First-principles data

Calculations on NbW2Mo (space group F-43m) with MACE-MPA-0 (machine-learned potential) yield a bulk modulus of 327 GPa.
Calculations on the S_Te defect (site 2 of 5) in WMo3Se3Te5 (space group P1) (1 in 10) with HSE yield a calculated widest gap near the Fermi level of 1.045 eV and a calculated gap between filled and empty levels of 1.045 eV.
With HSE, we obtain for a (10-10) slab of NbCoP (niobium cobalt phosphide) (space group P-62m) (10.4 Å film) (remark: doubtful: it includes the strain energy of another functional's geometry) a surface energy of 2.89 J/m2.
With PET-OMat-S (machine-learned potential), we obtain for a neutral Hf vacancy in In2HfSe3 (space group P21/m) (48-atom cell, from the pure elements) (remark: doubtful: it includes the strain energy of another functional's geometry) a defect formation energy of 3.69 eV.
With GGA-PBEsol, we obtain for intermetallic La2PdAl6 (10-10) (space group P-3m1) (10.5 Å film) a density of states within about 0.2 eV of the Fermi level of 0.504 states/eV per atom.
Calculations on the Au_Ru defect in intermetallic RuRh2Pd (space group P4/mmm) (1 in 8) with DFT-LDA yield a density of states within about 0.4 eV of the Fermi level of 1.220 states/eV per atom.
With HSE03, we obtain for the (110) surface of BaPt2Sb2 (space group C2/m) (14.3 Å film) a work function of 3.85 eV.
With optB88-vdW, we obtain for Mg3RuPd2Ge3 (magnesium ruthenium palladium germanide) (space group P-62m) a density of states within about 0.4 eV of the Fermi level of 0.440 states/eV per atom.
Calculations on chalcopyrite magnesium silicon diphosphide (space group I-42d) with mBJ yield a calculated widest gap near the Fermi level of 2.133 eV and a calculated gap between filled and empty levels of 2.133 eV. When it is measured, the band gap is 2.03 eV (chalcopyrite).
Calculations on the Fe_Rh defect in rhodium triphosphide (RhP3) (space group Im-3) (1 in 8) with GGA-PBEsol yield a density of states within about 0.4 eV of the Fermi level of 0.138 states/eV per atom.
Calculations on intermetallic Sc5Co (100) (space group C2/m) (15.2 Å film) with HSEsol (remark: doubtful: it includes the strain energy of another functional's geometry) yield a surface energy of 1.24 J/m2.
Calculations on a neutral In interstitial in InCoSb (space group F-43m) (24-atom cell) with r²SCAN+rVV10 yield a density of states within about 0.4 eV of the Fermi level of 0.428 states/eV per atom.
Calculations on BaPb2Nb2O8 (barium lead niobium oxide) (space group R3m) with r²SCAN yield a mean electron mass of 1.30 m_e.
With r²SCAN, we obtain for In2AsSb (space group P4/nmm) a density of states within about 0.4 eV of the Fermi level of 0.357 states/eV per atom.
Calculations on the Mg_Mo defect (6-fold site) in Mo3B2 (molybdenum boride) (space group P4/mbm) (8.33% Mg) with r²SCAN yield a density of states within about 0.4 eV of the Fermi level of 0.438 states/eV per atom.
With GGA-PBEsol, we obtain for a neutral Ti interstitial in Ti4As3 (space group I-43d) (28-atom cell) a density of states within about 0.4 eV of the Fermi level of 0.721 states/eV per atom.
Calculations on La2IrRhB2N2 (001) (space group P-4m2) (22.5 Å film) with HSE yield a density of states within about 0.2 eV of the Fermi level of 0.170 states/eV per atom.
With r²SCAN+D3(BJ), we obtain for Hg3P2Cl2 (space group P-1) a volume of 26.6 Å³/atom.
Calculations on a (110) slab of Zr3TaSi2 (zirconium tantalum silicide) (space group Fmm2) (9.0 Å film) with PET-MAD-S 1.6 (machine-learned potential) yield a surface energy of 2.24 J/m2.
Calculations on Heusler YPd2Sn (110) (4.7 Å film) with r²SCAN+SOC yield a surface energy of 1.00 J/m2.
With HSE, we obtain for the Pb_Sb defect (site 1 of 3) in Ba2AgZn3Sb4 (barium silver zinc antimonide) (space group C222) (1 in 12) a substitution energy of 0.34 eV.
With HSE, we obtain for the (010) surface of Rb2SrSn2Se4 (space group C2/m) (6.3 Å film) a calculated smallest direct gap of 2.284 eV.
With HSE, we obtain for Cu2SiSe4 (101) (space group I-42m) (9.5 Å film) a work function of 5.85 eV.
With PET-OMAD-S (machine-learned potential), we obtain for the Cl_S defect in V5S4 (vanadium sulfide) (space group I4/m) (1 in 12) a substitution energy of 1.62 eV.
With r²SCAN, we obtain for the Al_Ni defect in L12 Ni3Fe (1 in 24) a lattice constant a of 3.523 Å, a mean distance from the doped site to its 12 nearest neighbours of 2.517 Å and a change in volume per atom of 0.755 %.
With HSE, we obtain for IrPTe (010) (space group Pmn21) (4.9 Å film) (remark: doubtful) a work function of 4.85 eV.
Calculations on I substituting for Se in Ba2AuSe (space group Cmcm) (1 in 8) with r²SCAN yield a density of states within about 0.4 eV of the Fermi level of 0.603 states/eV per atom.
Calculations on intermetallic AlSn4 (001) (space group Ccce) (13.2 Å film) with r²SCAN yield a work function of 4.34 eV.
With HSE, we obtain for the C_N defect (site 2 of 2) in CdSiN2 (space group Pna21) (1 in 16) a calculated gap between filled and empty levels of 1.194 eV, a net spin moment of the cell of 1 μB and a largest spin moment on one atom of 0.384 μB.
With r²SCAN, we obtain for Mg3Ga (space group Pm-3m) a lattice constant a of 4.314 Å, a density of 2.950 g/cm³, a mean distance to the nearest neighbour of 3.051 Å and a shortest distance between two atoms of 3.051 Å.
Calculations on a sheet of WMoS2Se2 (space group Pmc21) (1 layer) with HSE06+D3(BJ) yield a calculated smallest direct gap of 2.078 eV and a hole mass (harmonic mean over directions) of 0.442 m_e. In experiments on WMoS2Se2 (alloy, P63/mmc), the optical gap is 1.74 eV (nanostructure, UV-Vis absorbance).
Calculations on intermetallic Fe5GaSn2 (space group Cmmm) with GGA-PBEsol yield a mean distance from Sn to its 12 nearest neighbours of 2.724 Å.